DFT results

| compound | symmetry | system | functional | volume [Å^3/atom] | observed |
|---|---|---|---|---|---|
| LuScTa$_{2}$O$_{8}$ | Cm, #8 | -2% uniaxial strain along [100] | PET-MAD-S 1.6 (machine-learned potential) | 14 | - |
| BaCa$_{2}$Ti$_{3}$O$_{9}$ | Cmmm, #65 | - | MACE-MPA-0 (machine-learned potential) | 12 | - |
| bismuth phosphide | F$\bar{4}$3m, #216 | - | PBE | 35 | - |
| HfZrW$_{2}$O$_{8}$ | C222, #21 | - | PBEsol | 12 | - |
| zinc tin nitride | R3m, #160 | - | PBE+D3 | 14 | - |
| AuBe5-type ZrNi5 | F-43m | -2.4% biaxial strain in the (111) plane | PET-OMat-S (machine-learned potential) | 12 | - |
| Ni$_{3}$Fe | R$\bar{3}$m, #166 | +1% biaxial strain in the (0001) plane | EAM (force field) | 11 | unstrained Ni3Fe (Pm-3m): volume = 11.14 Å³/atom (diffraction) |
| hafnium tetrachloride | P2/c, #13 | - | PBE+D3(BJ) | 27 | volume = 27.35 Å³/atom (diffraction) |
| ordered WSe$_{0.25}$Te$_{1.75}$ | Pm, #6 | - | PBE+D3(BJ) | 24 | - |
| In$_{6}$P$_{5}$As | C222, #21 | -2.4% biaxial strain in the (001) plane | LDA | 25 | - |
| Nb$_{2}$Se$_{5}$ | I4/mmm, #139 | at 3 GPa | RPBE | 38 | - |
| anticotunnite sodium sulphide | - | - | PBE | 22 | Na2S (Fm-3m): volume = 23.39 Å³/atom (diffraction) |
| cubic double perovskite Cs$_{2}$InSbBr$_{6}$ | - | - | PBE | 41 | - |
| MnZnTi2O6 | R3 | - | rigid-ion Morse (force field) | 11 | - |
| ordered Cd$_{0.5}$Zn$_{0.5}$Se | P$\bar{4}$m2, #115 | - | LDA | 25 | - |
| NaAu2Cu2P4 | P-3m1 | - | PBEsol | 19 | - |
| Co$_{2}$Ni$_{3}$Si$_{10}$ | R$\bar{3}$m, #166 | +0.5% uniaxial strain along [0001] | PET-OMat-S (machine-learned potential) | 13 | - |
| SrSnTi$_{2}$O$_{6}$ | P4/mmm, #123 | - | PBE | 12 | - |
| chromium(III) telluride | P$\bar{3}$1c, #163 | - | PET-OMat-S (machine-learned potential) | 25 | volume = 24.27 Å³/atom (diffraction) |
| diplatinum silicide | I4/mmm, #139 | +0.5% uniaxial strain along [001] | LDA | 15 | unstrained Pt2Si (I4/mmm): volume = 15.49 Å³/atom (diffraction) |
| HfTa2Nb2C5 | P1 | Cm order | PBEsol | 11 | - |
| W$_{2}$MoN$_{3}$ | P$\bar{6}$m2, #187 | -2% biaxial strain in the (0001) plane | PET-MAD-S 1.6 (machine-learned potential) | 10 | - |
| HfSi$_{2}$O$_{6}$ | C222, #21 | - | r²SCAN | 17 | - |
| TiSSe | P3m1, #156 | - | PBE+D3(BJ) | 20 | - |